Calculated properties

We ran DFT-LDA on fcc Mg and found that its single-crystal elastic constant C44 is 25.75 GPa, its isotropic Poisson ratio (VRH) is 0.325, its aggregate compressional wave velocity VP is 5.711 km/s, its shear sound speed (polycrystalline) is 2.907 km/s and its Debye temperature (elastic) is 347.1 K. Measurements on Mg (P63/mmc) find a Poisson's ratio of 0.291 (293 K, isotropic aggregate), a transverse speed of sound of 3132 m/s, or 3.132 km/s (polycrystal, 298 K, as-extruded, textured, shear polarised along extrusion direction, ultrasonic pulse) and a Debye temperature of 330 K (average value). Measurements on Mg (phase not stated) find a longitudinal speed of sound of 5.77 km/s (bulk (plate) velocity).
We ran GGA-PBEsol on anatase (TiO₂) (-2% biaxial strain in the (001) plane) and found that its calculated electronic band gap is 2.31 eV. In the lab, unstrained TiO2 (anatase, I41/amd) shows a band gap of 3.2 eV (bulk value).
When TaAg₃ (Pm-3m, no. 221) (-3% uniaxial strain along [111]) is calculated with DFT-LDA, the calculated electronic band gap is 0.00 eV.
We ran PET-MAD-S 1.6+D3(BJ) (machine-learned potential) on Y₂ScInN₄ (R3m, no. 160) (-2.4% biaxial strain in the (11-20) plane) and found that its volume per atom is 12.7 Å3/atom.
When rock-salt LiF (+1.6% uniaxial strain along [001]) is calculated with HSE06@PBE, the calculated lowest direct bandgap is 11.37 eV. Experimentally, unstrained LiF (Fm-3m) has a band gap of 13.6 eV (direct, at zone centre).
We ran GGA-PBEsol on LiRuN (P6₃mc, no. 186) (+1.6% biaxial strain in the (0001) plane) and found that its a is 3.212 angstrom, its c is 8.437 angstrom, its ρ is 5.374 g/cm3, its mean NN distance is 2.076 angstrom, its minimum first-shell distance around Li is 2.421 angstrom and its longest Li bond length in the first coordination shell is 2.421 angstrom.
When Sr₂ZrTiO₆ (Amm2, no. 38) is calculated with GGA-PBEsol, the wavenumber of the lowest-lying optical phonon at the Brillouin zone centre (negative if imaginary) is 71.35 cm-1 and the ⟨ε∞⟩ is 4.949.
When 2H-CuAlO2 (P63/mmc) (-1.2% biaxial strain in the (0001) plane) is calculated with GGA-PBEsol, the strain energy Es is 3.470 meV atom⁻¹ and the average in-plane stress (tensile positive) is -4.408 GPa.
When RuIn₃ (P4₂/mnm, no. 136) is calculated with HSE06@PBE, the calculated lowest direct bandgap is 1.089 eV.
When Al2NP (R3m) (-1% uniaxial strain along [1-100]) is calculated with TPSS, the calculated electronic band gap is 0.00 eV.
When Al3Co (Pm-3m) is calculated with GGA-PBE (remark: without LO-TO splitting), the ω_max(Γ) is 394 cm-1.
When LiPtGa₂ (Fm-3m, no. 225) is calculated with DFT-LDA, the average DOS within approximately ±0.2 eV of the Fermi level is 0.223 states/eV per atom, the average electron speed at the Fermi level is 10.79 10⁵ m/s, the G_VRH is 33.71 GPa, the isotropic Young's modulus in the Voigt–Reuss–Hill (VRH) scheme is 92.76 GPa, the single-crystal elastic constant C11 is 136.6 GPa and the single-crystal elastic constant C12 is 118.5 GPa.
When NiSi (Pmmn, no. 59) is calculated with GGA-PBEsol, the ρ is 6.363 g/cm3, the mean NN distance is 2.332 angstrom, the a is 2.982 angstrom, the lattice parameter b is 3.251 angstrom, the c is 4.672 angstrom and the smallest separation between any nickel atom and another atom is 2.332 angstrom. Experiment gives it a = 3.027 Å (powder XRD, on the paper's own axes). Experiment gives NiSi (Pnma) a density of 5.927 g/cm³ (X-ray).
We ran DFT-LDA on CaMnS₃ (P6₃mc, no. 186) (remark: doubtful) and found that its average DOS within approximately ±0.2 eV of the Fermi level is 0.213 states/eV per atom and its near-EF spin polarization is -30.79 %.
When Pt2Pd2GeSi3 (Pm) (+2% biaxial strain in the (001) plane) is calculated with GGA-PBEsol, the average DOS within approximately ±0.2 eV of the Fermi level is 0.233 states/eV per atom, the strain energy Es is 8.514 meV atom⁻¹ and the average in-plane stress (tensile positive) is 4.513 GPa.
We ran r2SCAN meta-GGA on ZrTiCo₂Sb₂ (P-4m2, no. 115) and found that its volume per atom is 17.7 Å3/atom.
We ran GGA-PBE on VSnPtSe₆ (P3m1, no. 156) and found that its net magnetization is 0.14 μB per atom.
We ran HSE03 on HfPtS₄ (P2/m, no. 10) (+1.5% biaxial strain in the (100) plane) and found that its calculated electronic band gap is 1.08 eV.
When ordered Hf₀.₅Ti₀.₅C (R-3m, no. 166) (-0.75% biaxial strain in the (0001) plane) is calculated with r2SCAN meta-GGA, the a is 3.158 angstrom, the c is 15.58 angstrom, the ρ is 9.274 g/cm3, the mean NN distance is 2.221 angstrom, the minimum first-shell distance around Hf is 2.273 angstrom and the longest Hf bond length in the first coordination shell is 2.273 angstrom.
We ran GGA-PBE on nickeline (NiAs) (-2.4% biaxial strain in the (0001) plane, other dimensions held) (remark: without LO-TO splitting) and found that its ω_max(Γ) is 282 cm-1.
When V₂STe₂ (P-6m2, no. 187) (no spin) is calculated with optB86b-vdW, the average DOS within approximately ±0.4 eV of the Fermi level is 1.046 states/eV per atom.
We ran GGA-PBE on Mg₃Zn₃W₂N₈ (Pm, no. 6) (+1.5% biaxial strain in the (001) plane) and found that its mh* (harmonic average over directions) is 1.353 m_0.
We ran GGA-PBEsol on MgTiO₃ (I4/mcm, no. 140) (on the lattice of MgHfO3) and found that its mean NN distance is 2.095 angstrom and its average of the 6 shortest interatomic distances from the Ti site is 2.022 angstrom.
When NbReS₄ (P-6m2, no. 187) is calculated with rev-vdW-DF2, the volume per atom is 18.4 Å3/atom.